formula; space group; case; theory; result; experimental value
orthorhombic lead(II) bromide; Cmce, No. 64; -; GW (G₀W₀@PBE); calculated E_gap 3.71 eV; PbBr2 (Pnma): band gap = 4.23 eV (from exciton spectrum)
orthorhombic KYSn2O6; Amm2, No. 38; under 5 GPa; GLLB-SC; electron effective mass 0.29 m_e; -
cubic FeCoNiPb; F-43m, No. 216; -; EAM (force field); "shear modulus (VRH average) 4.72 GPa; Young's modulus (Voigt–Reuss–Hill average) 13.98 GPa; C11 127.4 GPa; C12 126.4 GPa; C44 13.35 GPa; Voigt-Reuss-Hill Poisson ratio ν_VRH 0.482"; -
monoclinic Cd2SiMoO7; Cm, No. 8; -; MACE-MPA-0 (machine-learned potential); bulk modulus K 87 GPa; -
monoclinic NbTiO4; P21/c, No. 14; -; MACE-MPA-0 (machine-learned potential); volume 11.6 Å³/atom; -
tetragonal lutetium tantalate; P-4m2, No. 115; -; MACE-MPA-0 (machine-learned potential); volume 11.2 Å³/atom; LuTaO4 (P2/c): volume = 11.92 Å³/atom (diffraction)
Ti2NiSi6; I4/mmm; -; PBEsol; average DOS within approximately ±0.2 eV of the Fermi level 0.467 states/eV per atom; -
HfWO5; I4mm; on the lattice of TiWO5; LDA; electron effective mass 0.39 m_e; -